Computed values

PBE run on SrMn9Ge2 (I41/amd) finished: mean atomic volume = 13.7 A^3/atom
HSE06 run on RbTiSSe (Pmm2) finished: largest local spin magnetic moment μ_spin = 0.804 μB
EAM (force field) run on Ta2WMo2 (Fmmm), (001)-plane biaxial strain: +3% finished: mean atomic volume = 17.1 A^3/atom
LDA run on Zr12MnCoTe4 (P-62m), +3% biaxial strain in (0001), no Poisson relaxation finished: DOS within ~0.4 eV of EF = 0.819 states/eV per atom, strain energy per atom = 32.56 meV per atom, mean biaxial stress (tension positive) = 8.113 GPa
PBE+D3(BJ)+U run on orthorhombic ZnSiN2 (Pna21), (001)-plane biaxial strain: +0.5% finished: mean atomic volume = 10.0 A^3/atom
PBE run on Ta3Al5 (Pmmm), (001)-plane biaxial strain: +2% finished: lattice parameter a = 3.954 Å, b-axis lattice constant = 4.159 Å, cell parameter along the c axis = 8.147 Å, density = 8.401 g cm⁻³, ⟨dNN⟩ = 2.789 Å, shortest Al–neighbor distance in the first coordination shell = 2.751 Å
PET-OMat-S (machine-learned potential) run on VFe2 (P-3m1) finished: lowest optical-branch frequency at the BZ center (negative for an imaginary mode) = 69.81 cm⁻¹
SevenNet-0 (machine-learned potential) run on AlIn3O6 (R32), ordered, space group R3, 38% unlike pairs finished: polycrystalline transverse sound velocity = 3.091 km/s, Debye characteristic temperature from elastic data = 450.0 K
PBEsol run on GaAlP2 (P-4m2) finished: mean atomic volume = 20.3 A^3/atom
PET-OMat-S (machine-learned potential) run on NaAgCl2 (R-3m) finished: G_Hill = 8.47 GPa, polycrystalline Young's modulus (Hill) = 23.33 GPa, c11 = 46.57 GPa, c12 = 26.75 GPa, c13 = 24.51 GPa, c33 = 42.63 GPa
WC run on rutile VO2 (P42/mnm), (001)-plane biaxial strain: +0.8% finished: net magnetization = 0.33 μB/atom
PBEsol+D3 run on Cu3In2AlO6 (C2/m), +4.5% [001] uniaxial strain, lateral dimensions fixed finished: strain energy per atom = 19.25 meV per atom, σ_uniaxial (tensile > 0) = 10.79 GPa
GW (G0W0 from PBE) run on NaPF6 (R-3) finished: calculated lowest direct band-gap energy E_dir = 12.53 eV
revPBE+D3(BJ) run on AuIn (P4/mmm), +1% axial strain in the [001] direction finished: DOS within ~0.2 eV of EF = 0.282 states/eV per atom, average electron speed at the Fermi level = 12.33 10⁵ m/s, strain energy per atom = 0.691 meV per atom, σ_uniaxial (tensile > 0) = 1.316 GPa
PBEsol run on TaSiC2 (P63mc), +4.5% uniaxial strain along [1-100] finished: DOS within ~0.2 eV of EF = 0.357 states/eV per atom
WC run on ScGaN2 (P3m1) finished: conduction-band effective mass = 0.21 m0
PBEsol run on Au (Fm-3m) finished: c44 = 34.58 GPa [experiment: C44 = 42.4 GPa (single crystal, 300 K)]
GFN1-xTB (tight binding) run on W3MoS7Se (P3m1), -1.5% axial strain in the [1-100] direction finished: calculated lowest direct band-gap energy E_dir = 1.391 eV
GW (G0W0 from PBEsol) run on zinc-blende AlAs (F-43m), -0.8% biaxial strain in the (110) plane finished: calculated Eg = 1.89 eV [experiment: unstrained AlAs (F-43m): band gap = 2.15 eV (300 K)]
SevenNet-l3i5 (machine-learned potential) run on ZnScGaO4 (R3m) finished: formation energy per atom = -2.33 eV per atom
PBE run on TaW (Imma) finished: formation energy per atom = -0.10 eV per atom
PBE run on PbCdSnTe4 (R3m), -3% axial strain in the [0001] direction finished: DOS within ~0.2 eV of EF = 0.546 states/eV per atom
rigid-ion Morse (force field) run on Ba3ZrTi2O9 (P4/mmm), +4.5% shear deformation between [110] and [001] finished: strain energy per atom = 9.403 meV per atom, τ = 4.946 GPa
PBEsol run on PbSeO3, nanosheet, under an in-plane biaxial strain of +0.75% finished: hole effective mass (harmonic mean over directions) = 2.272 m0